We ran PET-OMAD-S (machine-learned potential) on cubic TaC (under biaxial strain of -2.4% in the (001) plane, other dimensions fixed) and found that its lowest q = 0 optical phonon frequency ν_opt (minus sign if imaginary) is 552.1 cm^-1. When rutile TiO2 (P4_2/mnm) (biaxially strained by +2.4% in the (001) plane) is calculated with PBEsol, the lowest q = 0 optical phonon frequency ν_opt (minus sign if imaginary) is -83.35 cm^-1, the ε_∞ (isotropic average) is 7.812 and the static refractive index n(0) averaged over directions is 2.795. When unstrained TiO2 (rutile, P42/mnm) is measured, the electronic permittivity is 7.37 (weighted mean over directions) and the refractive index is 2.75 (mean index). We ran PET-OMat-S (machine-learned potential) on ordered PbSe0.5Te0.5 (R-3m) (biaxially strained by +1% in the (0001) plane) and found that its E_strained − E_unstrained is 0.971 meV per atom and its half-trace of the in-plane stress tensor (compression negative) is 0.499 GPa. When ordered InP0.25As0.75 (Pmm2) is calculated with GFN1-xTB (tight binding), the volume is 28 A^3/atom. When VFe3N (Pm-3m) is calculated with optB88-vdW (remark: doubtful: it includes the strain energy of another functional's geometry), the ΔH_f is -0.2 eV atom⁻¹. We ran PBE on ordered KTa0.5Nb0.5O3 (R3m) and found that its theoretical density is 5.622 g/cm^3, its mean NN distance is 2.099 Å, its lattice constant a is 5.715 Å, its unit-cell parameter c is 14.04 Å and its average K-site bond length (6 nearest neighbors) is 2.826 Å. We ran PBE0@PBE on a 2D slab of ordered WS1.5Se0.5 (uniaxial ε = +1% along the shortest lattice translation) (remark: doubtful) and found that its E_vac − E_VBM is 5.9 eV. When cubic BaZrO3 (Pm-3m) (+0.5% uniaxial strain along [111]) is calculated with HSE06@PBE, the calculated minimum direct band gap is 5.220 eV. In the lab, unstrained BaZrO3 (cubic perovskite, Pm-3m) shows a smallest direct gap of 4.86 eV (UV-visible transmittance). When NbVO5 (Cm) (+1.6% biaxial strain in the (001) plane, other dimensions held) is calculated with PET-OMat-S (machine-learned potential), the E_strained − E_unstrained is 8.012 meV per atom and the half-trace of the in-plane stress tensor (compression negative) is 5.613 GPa. When CoNiSi4 (P4/mmm) is calculated with PBE, the ΔH_f is -0.4 eV atom⁻¹. We ran MACE-MPA-0 (machine-learned potential) on HfNbO4 (Pc) and found that its G_H is 85.54 GPa, its Young's modulus (Voigt–Reuss–Hill average) is 226.9 GPa, its VRH Poisson's ratio is 0.326, its longitudinal sound velocity v_l (polycrystalline) is 6.284 km/s, its transverse wave speed c_T in a polycrystalline solid is 3.191 km/s and its Θ_D (elastic) is 478.0 K. When CuAu-ordered In0.5Ga0.5Sb is calculated with PET-OMAD-S+D3(BJ) (machine-learned potential), the compression modulus is 50 GPa.